When rhombohedral ScZnInO₄ (scandium zinc indium oxide) in R3m, #160 is calculated with DFT (LDA) (remark: doubtful: it includes the strain energy of another functional's geometry), the formation energy is -2.45 eV/atom.
When tetragonal PbSrZr₂O₆ (lead strontium zirconium oxide) in P4/mmm, #123 is calculated with DFT (PBE), the formation energy is -2.87 eV/atom.
When rhombohedral BiAlO3 in R3c is calculated with DFT (PBE) (remark: doubtful: it includes the strain energy of another functional's geometry), the formation energy is -2.04 eV/atom.
When monoclinic GaAlSe₃ (gallium aluminum selenide) in Cm, #8 is calculated with DFT (PBEsol), the formation energy is -0.62 eV/atom.
We ran DFT (r2SCAN) on hexagonal Au-Ag compound Au₂Ag in P6₃/mmc, #194 and found that its formation energy is 0.01 eV/atom.
We ran optB86b-vdW on monoclinic Na₂MoO₃ (sodium molybdenum oxide) in C2/m, #12 (remark: doubtful: it includes the strain energy of another functional's geometry) and found that its formation energy is -1.97 eV/atom.
We ran PET-OMAD-S (machine-learned potential) on tetragonal Cs₂PdBr₄ (cesium palladium bromide) in P4/mmm, #123 and found that its formation energy is -1.32 eV/atom.
When rhombohedral HgZrH₆ (mercury zirconium hydride) in R3̄m, #166 is calculated with PET-MAD-S 1.6 (machine-learned potential), the formation energy is 0.14 eV/atom.
We ran rev-vdW-DF2 on trigonal Ge₂SbGaS₅ in P3m1, #156 and found that its formation energy is -0.42 eV/atom.
We ran WC on tetragonal Co-Ag compound Co₂Ag in P4/mmm, #123 (remark: doubtful: it includes the strain energy of another functional's geometry) and found that its formation energy is 1.32 eV/atom.
In the lab, HgTe (F-43m) shows a formation enthalpy of -7.6 kcal/mol (298 K). We ran PBE+D3(BJ) on cubic HgTe (mercury telluride) in F4̄3m, #216 and found that its formation energy is -0.12 eV/atom.
When rhombohedral ordered LiTa₀.₅Nb₀.₅O₃ in R3̄, #148 is calculated with DFT (PBEsol), the formation energy is -2.70 eV/atom.
Measurements on SiO2 (P3221) find a formation enthalpy of -910.6 kJ/mol (298.15 K, CODATA key value). We ran r2SCAN+D3(BJ) on low quartz (SiO₂) and found that its formation energy is -3.04 eV/atom.
We ran RPBE on hexagonal Mg₂In₂O₅ (magnesium indium oxide) in P6₃/mmc, #194 (remark: doubtful: it includes the strain energy of another functional's geometry) and found that its formation energy is -1.92 eV/atom.
We ran DFT (PBE) on rhombohedral ZnSb₂TiS₆ in R3, #146 and found that its formation energy is -0.71 eV/atom.
When orthorhombic Cu₃CS in Pmmm, #47 is calculated with DFT (PBE), the formation energy is 0.58 eV/atom.